DFT results

We ran r²SCAN on Ti5Co6Nb (Cmmm) (remark: doubtful) and found that its B_0 is 167 GPa.
We ran HSE06 on BiInCsH (P3m1) ((0001)-plane biaxial strain: +1%) and found that its mean atomic volume is 34.2 Å^3/atom.
When GaPdRhMn (F-43m) is calculated with HSE06, the near-Fermi-level density of states (DOS, window half-width ≈ 0.2 eV) is 0.241 states/eV per atom, the electron spin polarization in an energy window around E_F is 39.25 % and the largest on-site spin moment is 4.245 Bohr magnetons.
When Re2V2C3 (C2/m) is calculated with PET-OMat-S (machine-learned potential) (remark: without LO-TO splitting), the maximum zone-center phonon frequency (no LO-TO splitting) is 762 cm⁻¹.
When Ni2CoMo2Si4 (P3m1) is calculated with vdW-DF-cx, the near-Fermi-level density of states (DOS, window half-width ≈ 0.2 eV) is 0.458 states/eV per atom.
Measurements on unstrained U3Si (I4/mcm) find a volume of 19.77 Å³/atom (diffraction). We ran r²SCAN on tetragonal U3Si ((100)-plane biaxial strain: +1.6%) and found that its mean atomic volume is 19.3 Å^3/atom.
We ran r²SCAN+rVV10 on CoFeTiGe (F-43m) (using the CrFeCoGe cell parameters) and found that its magnetization M is 0.25 Bohr magnetons per atom.
We ran PBEsol on SrSiF6 (R-3) (remark: doubtful) and found that its m_h* (harmonic average over directions) is 7.413 m0.
We ran HSE06 on NbAlCo (P63/mmc) (remark: doubtful: a missing or small moment may come from starting with too little spin, or none) and found that its mean atomic volume is 13.9 Å^3/atom.
We ran r²SCAN on ordered BeSn0.5Si0.5P2 (I-4) and found that its lattice parameter a is 5.260 Å, its length of lattice vector c is 10.54 Å, its density is 3.288 g/cm³ and its mean distance to the closest neighbouring atom is 2.230 Å.
When Pt4Co4Ge (I4/mmm) is calculated with PBEsol (remark: without LO-TO splitting), the maximum zone-center phonon frequency (no LO-TO splitting) is 249 cm⁻¹.
When ZnRh6Ir (P4/mmm) is calculated with PBEsol (remark: doubtful: the average over energy may be far from the value at the Fermi level itself, and can even change the other way), the near-Fermi-level density of states (DOS, window half-width ≈ 0.2 eV) is 0.961 states/eV per atom.